{"formula": "ZrBr4", "sg": "P2/c", "xc": "optB88-vdW//rev-vdW-DF2", "remark": "not checked against measurements; has imaginary modes", "E_form (from solid Zr and Br₂ gas) [eV per atom]": -1.74}
{"formula": "hexagonal Hf5Si3", "sg": "P63/mcm", "xc": "r²SCAN+rVV10//rev-vdW-DF2", "E_form [eV per atom]": -0.81, "observed": "formation enthalpy -559 kJ/mol (298 K)"}
{"formula": "RuSi", "sg": "Pm-3m", "xc": "RPBE on rescaled r²SCAN geometries", "E_form [eV per atom]": -0.61, "observed": "RuSi (phase not stated): formation enthalpy -67 kJ/mol, or -0.347 eV/atom (298 K)"}
{"formula": "monoclinic CoI2", "sg": "C2/m", "xc": "rev-vdW-DF2", "remark": "not checked against measurements; open d shells are described poorly without a U", "E_form (from solid Co and I₂ gas) [eV per atom]": -0.28}
{"formula": "cuprite (Cu2O)", "xc": "r²SCAN+rVV10//rev-vdW-DF2", "remark": "not checked against measurements", "E_form [eV per atom]": -0.49, "observed": "formation enthalpy -166.7 kJ/mol (cubic, 298 K)"}
{"formula": "α-Ta5Si3", "sg": "I4/mcm", "xc": "r²SCAN+rVV10//rev-vdW-DF2", "E_form [eV per atom]": -0.68, "observed": "formation enthalpy -335.4 kJ/mol"}
{"formula": "CsCl-type CoAl", "xc": "optB88-vdW//rev-vdW-DF2 in VASP", "E_form [eV per atom]": -0.61, "observed": "formation enthalpy -26 kcal/mol, or -0.564 eV/atom (298 K)"}
{"formula": "tetragonal WSi2", "sg": "I4/mmm", "xc": "rev-vdW-DF2 in VASP", "E_form [eV per atom]": -0.31, "observed": "formation enthalpy -22 kcal/mol (C11 tetragonal)"}
{"formula": "triclinic CuP10", "sg": "P-1", "xc": "RPBE//rev-vdW-DF2", "remark": "not checked against measurements", "E_form (from solid Cu and black phosphorus) [eV per atom]": -0.10}
{"formula": "tetragonal Pt2Si", "sg": "I4/mmm", "xc": "optB88-vdW//rev-vdW-DF2", "E_form [eV per atom]": -0.64, "observed": "formation enthalpy -190 kJ/mol (298.15 K, calorimetry)"}
{"formula": "orthorhombic WF6", "xc": "r²SCAN+rVV10//rev-vdW-DF2", "remark": "not checked against measurements; has imaginary modes", "E_form [eV per atom]": -2.91, "observed": "WF6 (phase not stated): formation enthalpy -418.2 kcal/mol (solid, referred to 298 K, above its melting point)"}
{"formula": "tetragonal RuO2", "sg": "P42/mnm", "xc": "r²SCAN+rVV10 on rescaled r²SCAN geometries", "remark": "run without spin, though r2SCAN would give the crystal moments", "E_form [eV per atom]": -1.22, "observed": "formation enthalpy -72.8 kcal/mol (298 K)"}
{"formula": "orthorhombic WO2Cl2", "sg": "Pmc21", "xc": "RPBE//rev-vdW-DF2", "remark": "not checked against measurements; has imaginary modes", "E_form (from solid W and O₂ gas and Cl₂ gas) [eV per atom]": -1.54}
{"formula": "orthorhombic RhSi", "sg": "Pnma", "xc": "DFT-r2SCAN", "E_form [eV per atom]": -0.84, "observed": "RhSi (P213): formation enthalpy -122.17 kJ/mol, or -0.63312 eV/atom"}
{"formula": "tetragonal Hf5Si4", "sg": "P41212", "xc": "r²SCAN+rVV10//rev-vdW-DF2", "E_form [eV per atom]": -0.87}
{"formula": "fluorite-type CoSi2", "sg": "Fm-3m", "xc": "r²SCAN+rVV10//rev-vdW-DF2", "E_form [eV per atom]": -0.42, "observed": "formation enthalpy -24.6 kcal/mol (298 K)"}